DFT results

orthorhombic CaCu₂O₃ (Pmmn, #59), under uniaxial strain of +1.5% in the [100] direction | optB88-vdW | volume: 12.6 Å³/atom
rhombohedral Y₃Pd₂In₇ (R3̄m, #166) | r2SCAN | volume: 23.2 Å³/atom
BaOsFeO6 (P312) | PBEsol (remark: doubtful: the average over energy may be far from the value at the Fermi level itself, and can even change the other way) | density of states within about 0.4 eV of the Fermi level: 0.498 states/eV per atom | spin polarisation near the Fermi level: -35.11 %
orthorhombic PdSn₃ (Cmce, #64), +0.5% equibiaxial strain in (001) | LDA | density of states within about 0.4 eV of the Fermi level: 0.383 states/eV per atom
GeF4 (C2/c) | r²SCAN+D3(BJ) (remark: doubtful: two programs disagree under rev-vdW-DF2) | volume: 13.5 Å³/atom [measured: GeF4 (I-43m): volume = 16.50 Å³/atom (diffraction)]
monoclinic MnFe₅CoGe (P2/m, #10), +1% equibiaxial strain in (100) | r2SCAN | magnetic moment: 2.21 μB/atom
tetragonal WAs (P4/nmm, #129) | MACE-MPA-0 (machine-learned potential) | elastic constant C44: 126.1 GPa | Poisson's ratio (Hill average): 0.276 | longitudinal speed of sound in a polycrystal: 5.267 km/s | transverse speed of sound in a polycrystal: 2.930 km/s | elastic Debye temperature: 388.1 K
monoclinic TiRuO₄ (C2/m, #12) | LDA | theoretical band gap: 0.00 eV